First-principles data

[TPSS] GaAlNAs in Pmm2: electronic density of states at the Fermi level N(E_F) = 0.174 states/eV per atom, average Fermi velocity = 4.260 10⁵ m/s
[DFT-PBEsol] molybdenum phosphide in P63/mmc, #194, +1.5% uniaxial strain parallel to [1-100] (remark: doubtful): electronic density of states at the Fermi level N(E_F) = 0.457 states/eV per atom
[DFT-PBEsol] FeCoNi in I4mm: electronic density of states at the Fermi level N(E_F) = 1.258 states/eV per atom, average Fermi velocity = 2.440 10⁵ m/s, spin polarisation near the Fermi level = -71.69 %, highest spin magnetic moment among all atomic sites = 2.573 μ_B
[GFN1-xTB (tight binding)] NbMoS4 in P-6m2, #187: electronic density of states at the Fermi level N(E_F) = 0.891 states/eV per atom
[DFT-PBEsol] HfMoN in Pmn21, #31, in the unit cell of HfTiN: electronic density of states at the Fermi level N(E_F) = 0.541 states/eV per atom
[DFT (LDA)] Hg6PAs3 in R-3m, #166: electronic density of states at the Fermi level N(E_F) = 0.497 states/eV per atom
[TPSS] WVS2Se2 in P3m1, #156, in the unit cell of WMoS2Se2: electronic density of states at the Fermi level N(E_F) = 0.202 states/eV per atom, spin polarisation near the Fermi level = -64.40 %, highest spin magnetic moment among all atomic sites = 0.804 μ_B
[DFT (r2SCAN)] GaAl7 in R-3m: electronic density of states at the Fermi level N(E_F) = 0.382 states/eV per atom
[DFT-PBEsol] Co4FePt3 in I4/mmm, #139, under biaxial strain of +2% in the (001) plane: electronic density of states at the Fermi level N(E_F) = 1.148 states/eV per atom, highest spin magnetic moment among all atomic sites = 2.911 μ_B, mean in-plane stress σ_∥ (positive = tensile) = 5.586 GPa
[DFT-PBE] Pt3Cd4 in C2/m, #12, -1.5% biaxial strain parallel to (001), zero out-of-plane strain: electronic density of states at the Fermi level N(E_F) = 0.409 states/eV per atom, strain energy = 4.846 meV atom⁻¹, mean in-plane stress σ_∥ (positive = tensile) = -2.651 GPa
[DFT-PBE] BaReO3 in P63/mmc: electronic density of states at the Fermi level N(E_F) = 0.166 states/eV per atom
[DFT (LDA)] Sn2PI in Pmc21, #26, under biaxial strain of -0.75% in the (100) plane: electronic density of states at the Fermi level N(E_F) = 0.252 states/eV per atom
[DFT-PBE] AuHgPb8 in C222, #21, under biaxial strain of +3% in the (010) plane: electronic density of states at the Fermi level N(E_F) = 0.487 states/eV per atom, mean in-plane stress σ_∥ (positive = tensile) = 1.139 GPa
[SCAN] Ge2Sn3Si3 in R3m, #160: electronic density of states at the Fermi level N(E_F) = 0.022 states/eV per atom
[RPBE] cubic SRO: electronic density of states at the Fermi level N(E_F) = 0.508 states/eV per atom, spin polarisation near the Fermi level = 5.35 %, highest spin magnetic moment among all atomic sites = 1.028 μ_B [experimental value: SrRuO3 (Pnma): ordered moment = 1.4 μB (for Ru, neutron powder diffraction)]
[DFT (LDA)] CoNiGeSi in P21: electronic density of states at the Fermi level N(E_F) = 0.449 states/eV per atom
[DFT (LDA)] V2NbC3 in P-3m1, #164: electronic density of states at the Fermi level N(E_F) = 0.505 states/eV per atom
[vdW-DF-cx] Au4PbSnP4 in Amm2, #38, under an applied pressure of 2 GPa: electronic density of states at the Fermi level N(E_F) = 0.345 states/eV per atom
[DFT (LDA)] tellurium in Pm-3m, #221, under biaxial strain of -1.2% in the (001) plane (remark: doubtful): electronic density of states at the Fermi level N(E_F) = 0.563 states/eV per atom
[DFT-PBEsol] Au7Ag in Pmmm, #47, uniaxially strained by +1.5% along [001], zero transverse strain: electronic density of states at the Fermi level N(E_F) = 0.303 states/eV per atom
[DFT-PBEsol] Gd2Au2GaP in P-6m2, #187, under an applied pressure of 6 GPa: electronic density of states at the Fermi level N(E_F) = 0.581 states/eV per atom, spin polarisation near the Fermi level = 18.50 %, highest spin magnetic moment among all atomic sites = 6.967 μ_B
[DFT-PBE] InBNSb in P3m1, -0.75% biaxial strain in the (11-20) plane: electronic density of states at the Fermi level N(E_F) = 0.159 states/eV per atom, strain energy = 1.217 meV atom⁻¹, mean in-plane stress σ_∥ (positive = tensile) = -1.542 GPa
[LDA (VWN)] Zr3N in R-3c, #167, -2.25% biaxial strain parallel to (0001), zero out-of-plane strain: electronic density of states at the Fermi level N(E_F) = 0.850 states/eV per atom
[rSCAN] TiAg in P4/nmm: electronic density of states at the Fermi level N(E_F) = 0.566 states/eV per atom, average Fermi velocity = 3.936 10⁵ m/s